At the r2SCAN level, Ag1 Ti6 Zn2 (space group I4/mmm, No. 139) shows a density of 5.91 g/cm³, an energy above competing phases of 1 meV/atom, a cohesive energy of 3.90 eV/atom and a states at Fermi level of 0.75 per eV per atom.
At the r2SCAN level, Cu1 Mn3 O8 Zn2 (space group P-1, No. 2) shows a formation energy of -1.76 eV/atom.
Measurements on Gd1 Pt1 (Pnma) find a saturation moment per atom of 3.35 μB (polycrystal, 4.2 K, spontaneous magnetization). According to r2SCAN, Gd1 Pt1 (space group Cmcm, No. 63) has a magnetic moment of 3.69 μB/atom.
At the r²SCAN+rVV10 level, NiPtTe3 (space group R-3m) shows a density of 9.21 g/cm³, an energy above competing phases of 37 meV/atom, a cohesive energy of 4.01 eV/atom and a states at Fermi level of 0.369 per eV per atom.
According to r²SCAN+rVV10, Bi1 Hg1 K1 (space group Pnma, No. 62) has a formation energy of -0.37 eV/atom.
According to HSEsol, Cs1 Lu1 S4 Si1 (space group C2/m, No. 12) has a calculated least direct gap of 3.47 eV, a density of 3.95 g/cm³ and an energy above competing phases of 50 meV/atom.
At the HSE06 level, As1 K2 Li1 (space group Cmcm, No. 63) shows a calculated least direct gap of 1.52 eV.
According to r²SCAN+U, K2MnPdCl6 (space group P21/c) has a magnetic moment of 0.30 μB/atom.
According to r2SCAN, monazite-type CaSeO4 has a magnetic moment of 0.00 μB/atom.
According to an independent-particle absorption spectrum (r²SCAN, shifted to HSE06's gap), As1 Ca4 Cd2 P3 (space group Cm, No. 8) (gap: HSE06, wavelength: 589, thickness: 500) has a calculated height of the onset of absorption above the band gap of 0.22 eV, a spread of the onset of absorption between polarisations of 0.11 eV, an absorption coefficient at 589 nm of 0.68 per μm and a limiting solar efficiency of a film 500 nm thick of 18.5 %.
In experiments on I2 Pt1 (P21/c), the density is 7.65 g/cm³. In experiments on I2 Pt1 (phase not stated), the cohesive energy is 2.87 eV per atom (heats of formation). According to r²SCAN+rVV10, I2 Pt1 (space group P41212, No. 92) has a density of 7.77 g/cm³ and a cohesive energy of 3.10 eV/atom.
At the r2SCAN level, Ba1 N1 Na1 (space group P4/mmm, No. 123) shows a formation energy of -0.09 eV/atom.